Simulation summary

Formula & Symmetry & Case & experimental value & Functional & Remark & Result \\
\hline
LiBiV4O12 & P-1 & at 5 GPa & - & LDA+U & - & hole mass (harmonic mean over directions) 0.785 m_e \\
Hf$_{2}$KO$_{6}$Sc & Amm2 & under 2.5 GPa pressure & - & GLLB-SC & - & hole mass (harmonic mean over directions) 2.067 m_e \\
MgLaLuO4 & I4mm & - & - & mBJ & doubtful & hole mass (harmonic mean over directions) 2.474 m_e \\
GeSnO2 & P4mm & - & - & r2SCAN+rVV10 & - & hole mass (harmonic mean over directions) 1.093 m_e \\
Ga5Al3Se8 & P3m1 & +3% biaxial strain in the (0001) plane & - & PBE+D3 & - & hole mass (harmonic mean over directions) 0.191 m_e \\
CdS$_{4}$SeZn$_{4}$ & R3m & biaxially strained by -0.75% in the (0001) plane & - & DFT (PBE) & - & hole mass (harmonic mean over directions) 0.346 m_e \\
I$_{2}$K$_{4}$Se$_{2}$Sr & P4/mmm & - & - & DFT (PBEsol) & doubtful & hole mass (harmonic mean over directions) 1.905 m_e \\
alpha-SeSn & - & shear strain of +2.25% between the [001] and [100] directions & unstrained SeSn (orthorhombic Pnma (layered, black-phosphorus-like)): hole mass 0.2 m_e (Shubnikov-de Haas oscillations) & DFT-LDA & - & hole mass (harmonic mean over directions) 0.244 m_e \\
HfO$_{4}$Si & C2 & at the lattice parameters of TiSiO$_{4}$ & - & PBE+U & doubtful & hole mass (harmonic mean over directions) 2.622 m_e \\
Ge$_{4}$NiPt$_{3}$Ti$_{4}$ & R3m & biaxially strained by +1.5% in the (0001) plane & - & mBJ & - & hole mass (harmonic mean over directions) 0.746 m_e \\
cubic perovskite cesium cadmium fluoride & #221 & - & - & DFT-LDA & doubtful & hole mass (harmonic mean over directions) 0.894 m_e \\
Al$_{6}$AsP$_{5}$ & P3m1 & under 3 GPa pressure & - & DFT (PBEsol) & - & hole mass (harmonic mean over directions) 0.389 m_e \\
NbS2Cl2 & C2/m & -3.6% uniaxial strain along [001], other dimensions held & - & WC & - & hole mass (harmonic mean over directions) 1.883 m_e \\
AgCs$_{2}$F$_{6}$Y & Fm$\bar{3}$m & - & - & rev-vdW-DF2 & doubtful & hole mass (harmonic mean over directions) 2.231 m_e \\
AlGa$_{2}$InO$_{6}$ & R3 & +0.5% strain applied along the [0001] axis & - & DFT (PBEsol) & doubtful & hole mass (harmonic mean over directions) 1.443 m_e \\
GeO$_{4}$Ti & P312 & biaxially strained by +1% in the (0001) plane & - & DFT (PBEsol) & doubtful & hole mass (harmonic mean over directions) 2.451 m_e \\
HfSn3S2Se6 & P3m1 & +1.6% biaxial strain in the (0001) plane & - & GLLB-SC & - & hole mass (harmonic mean over directions) 0.603 m_e \\
ClCs$_{4}$F$_{2}$I & P4/mnc & - & - & DFT-LDA & - & hole mass (harmonic mean over directions) 0.971 m_e \\
HfO$_{5}$W & I4mm & - & - & vdW-DF-cx & doubtful & hole mass (harmonic mean over directions) 1.599 m_e \\
BaO$_{2}$STi & Pm & -1.6% strain applied along the [010] axis & - & DFT (PBEsol) & - & hole mass (harmonic mean over directions) 0.681 m_e \\
Hg$_{3}$S$_{2}$Te & C2 & ordered P1 structure with 13% unlike-atom pairs & - & PBE+D3(BJ) & - & hole mass (harmonic mean over directions) 0.832 m_e; energy relative to the C2 order with 27% unlike pairs -3.047 meV/atom \\
Ge2Bi2Te5 & R3m & +0.75% biaxial strain in the (0001) plane & - & DFT-LDA & doubtful: the gap is so narrow that the bands may be inverted & hole mass (harmonic mean over directions) 0.264 m_e \\
Li$_{2}$NbO$_{6}$Ta & Pmm2 & - & - & DFT (PBE) & doubtful & hole mass (harmonic mean over directions) 1.753 m_e \\
Na₃CoO₃ & #217 & uniaxial strain ε = -1.5% along [001] & - & DFT (PBE) & doubtful & hole mass (harmonic mean over directions) 2.464 m_e \\
O$_{4}$SiSn & I4$_{1}$md & - & - & SCAN & - & hole mass (harmonic mean over directions) 1.476 m_e \\
MoSSe$_{3}$W & P3m1 & shear strain of +4.5% between the [1$\bar{1}$00] and [11$\bar{2}$0] directions & - & DFT (PBE) & - & hole mass (harmonic mean over directions) 0.911 m_e \\
AlCdInO$_{4}$ & R3m & -1% strain applied along the [11$\bar{2}$0] axis & - & PBEsol+D3 & doubtful: the differences between the cells may be largely numerical noise or rounding & hole mass (harmonic mean over directions) 2.686 m_e \\
SnPbS4 & P3m1 & - & - & r2SCAN meta-GGA & - & hole mass (harmonic mean over directions) 1.497 m_e \\
NbO$_{5}$Ta & P2$_{1}$/m & - & - & optB88-vdW & doubtful & hole mass (harmonic mean over directions) 2.346 m_e \\
Br$_{3}$CsSr & Pnma & biaxially strained by +3% in the (001) plane & - & DFT (PBE) & doubtful & hole mass (harmonic mean over directions) 2.916 m_e \\
CuRbS$_{4}$Y$_{2}$ & Cmcm & - & - & DFT (PBEsol) & - & hole mass (harmonic mean over directions) 0.640 m_e; shear modulus (Hill average) 33.99 GPa; Young's modulus (Hill average) 85.53 GPa \\
Ga$_{2}$InN$_{3}$ & R3 & -0.8% strain applied along the [0001] axis & - & mBJ & - & hole mass (harmonic mean over directions) 0.544 m_e \\